{"compound": "KCdYF6", "space_group": "#149", "method": "PET-MAD-S 1.6 (machine-learned potential)", "remark": "without LO-TO splitting", "highest-frequency Γ mode without LO–TO splitting [cm⁻¹]": 450}
{"compound": "Li2Nb2Se3S", "space_group": "P3m1", "system": "+3% uniaxial strain along [11-20], other dimensions held", "method": "HSE", "remark": "without LO-TO splitting", "highest-frequency Γ mode without LO–TO splitting [cm⁻¹]": 410}
{"compound": "ZrNbAs", "space_group": "#139", "method": "GGA-PBEsol", "remark": "without LO-TO splitting", "highest-frequency Γ mode without LO–TO splitting [cm⁻¹]": 283}
{"compound": "CuIn2", "space_group": "#225", "method": "GGA-PBEsol", "remark": "without LO-TO splitting", "highest-frequency Γ mode without LO–TO splitting [cm⁻¹]": 158}
{"compound": "NbNi", "space_group": "#123", "method": "r²SCAN", "remark": "without LO-TO splitting", "highest-frequency Γ mode without LO–TO splitting [cm⁻¹]": 239}
{"compound": "Cd2Al2O5", "space_group": "#46", "system": "with the lattice vectors of Ca2Al2O5", "method": "r²SCAN", "remark": "without LO-TO splitting", "highest-frequency Γ mode without LO–TO splitting [cm⁻¹]": 784}
{"compound": "MgLa2TiO6", "space_group": "#148", "experiment": "MgLa2TiO6 (P21/c): highest zone-centre phonon 722.2 cm⁻¹ (powder, Raman)", "method": "GGA-PBEsol", "remark": "without LO-TO splitting", "highest-frequency Γ mode without LO–TO splitting [cm⁻¹]": 719}
{"compound": "Zr2V3Ir", "space_group": "#166", "method": "SevenNet-l3i5 (machine-learned potential)", "remark": "without LO-TO splitting", "highest-frequency Γ mode without LO–TO splitting [cm⁻¹]": 289}
{"compound": "SrCaSc4O8", "space_group": "#216", "system": "(110) biaxial strain, ε = +0.75%", "method": "PET-OMat-S (machine-learned potential)", "remark": "without LO-TO splitting", "highest-frequency Γ mode without LO–TO splitting [cm⁻¹]": 614}
{"compound": "Hf2TiInC", "space_group": "P4/mmm", "method": "r²SCAN", "remark": "without LO-TO splitting", "highest-frequency Γ mode without LO–TO splitting [cm⁻¹]": 606}
{"compound": "Y2ScInN4", "space_group": "#65", "system": "under 4 GPa", "method": "GGA-PBEsol", "remark": "without LO-TO splitting", "highest-frequency Γ mode without LO–TO splitting [cm⁻¹]": 632}
{"compound": "Li2BaAsP", "space_group": "#107", "method": "GGA-PBEsol", "remark": "without LO-TO splitting", "highest-frequency Γ mode without LO–TO splitting [cm⁻¹]": 383}
{"compound": "ScGaAl2O6", "space_group": "R3m", "method": "r²SCAN", "remark": "without LO-TO splitting", "highest-frequency Γ mode without LO–TO splitting [cm⁻¹]": 745}
{"compound": "LaAgTe", "space_group": "#129", "method": "r²SCAN", "remark": "without LO-TO splitting", "highest-frequency Γ mode without LO–TO splitting [cm⁻¹]": 139}
{"compound": "Hf2ZrIr6Pt3", "space_group": "#12", "method": "PET-OMat-S (machine-learned potential)", "remark": "without LO-TO splitting", "highest-frequency Γ mode without LO–TO splitting [cm⁻¹]": 207}
{"compound": "GaAl4N2As3", "space_group": "#119", "method": "GGA-PBEsol", "remark": "without LO-TO splitting", "highest-frequency Γ mode without LO–TO splitting [cm⁻¹]": 530}
{"compound": "RuRh4Co5", "space_group": "#123", "method": "r²SCAN", "remark": "without LO-TO splitting", "highest-frequency Γ mode without LO–TO splitting [cm⁻¹]": 246}
{"compound": "Na2AuCuTe2", "space_group": "#187", "method": "GGA-PBEsol", "remark": "without LO-TO splitting", "highest-frequency Γ mode without LO–TO splitting [cm⁻¹]": 172}
{"compound": "CoNi3Cu2", "space_group": "#156", "method": "MACE-MPA-0 (machine-learned potential)", "remark": "without LO-TO splitting", "highest-frequency Γ mode without LO–TO splitting [cm⁻¹]": 272}
{"compound": "lead chloride", "space_group": "#11", "system": "(100) biaxial strain, ε = +1%", "method": "vdW-DF2", "remark": "without LO-TO splitting", "highest-frequency Γ mode without LO–TO splitting [cm⁻¹]": 182}
{"compound": "TiRhGa", "space_group": "#194", "method": "PET-OMAD-S (machine-learned potential)", "remark": "without LO-TO splitting", "highest-frequency Γ mode without LO–TO splitting [cm⁻¹]": 306}
{"compound": "Mg2GeSiAs4", "space_group": "#82", "method": "r²SCAN", "remark": "without LO-TO splitting", "highest-frequency Γ mode without LO–TO splitting [cm⁻¹]": 384}
{"compound": "Mg4RhAg", "space_group": "P4/mmm", "system": "at 3 GPa", "method": "HSE", "remark": "without LO-TO splitting", "highest-frequency Γ mode without LO–TO splitting [cm⁻¹]": 354}
{"compound": "hexagonal gallium phosphide", "system": "under 1 GPa", "experiment": "GaP (zinc blende, F-43m) at ambient pressure: highest zone-centre phonon 367 cm⁻¹ (Raman spectroscopy)", "method": "PBEsol+D4", "remark": "without LO-TO splitting", "highest-frequency Γ mode without LO–TO splitting [cm⁻¹]": 382}
{"compound": "SrAg2PbS4", "space_group": "I-42m", "system": "+1.5% uniaxial strain along [100]", "method": "r²SCAN", "remark": "without LO-TO splitting", "highest-frequency Γ mode without LO–TO splitting [cm⁻¹]": 296}
{"compound": "SrAgAs", "space_group": "#194", "method": "PET-OMAD-S (machine-learned potential)", "remark": "without LO-TO splitting", "highest-frequency Γ mode without LO–TO splitting [cm⁻¹]": 185}
{"compound": "methane", "space_group": "#15", "system": "under 4 GPa", "method": "HSE06+D3", "remark": "without LO-TO splitting", "highest-frequency Γ mode without LO–TO splitting [cm⁻¹]": 3228}
{"compound": "Mg2TaCu", "space_group": "#139", "method": "EAM (force field)", "remark": "without LO-TO splitting", "highest-frequency Γ mode without LO–TO splitting [cm⁻¹]": 326}
{"compound": "CaYPt2", "space_group": "#123", "system": "uniaxial [001] strain of +1.5%", "method": "GGA-PBEsol", "remark": "without LO-TO splitting", "highest-frequency Γ mode without LO–TO splitting [cm⁻¹]": 230}
{"compound": "ordered In0.75Ga0.25As", "space_group": "#25", "method": "LDA", "remark": "without LO-TO splitting", "highest-frequency Γ mode without LO–TO splitting [cm⁻¹]": 250}
{"compound": "LiO8", "space_group": "#8", "method": "PET-OMAD-S (machine-learned potential)", "remark": "without LO-TO splitting", "highest-frequency Γ mode without LO–TO splitting [cm⁻¹]": 1502}
{"compound": "ruthenium tetroxide", "space_group": "#15", "method": "rev-vdW-DF2", "remark": "without LO-TO splitting", "highest-frequency Γ mode without LO–TO splitting [cm⁻¹]": 953}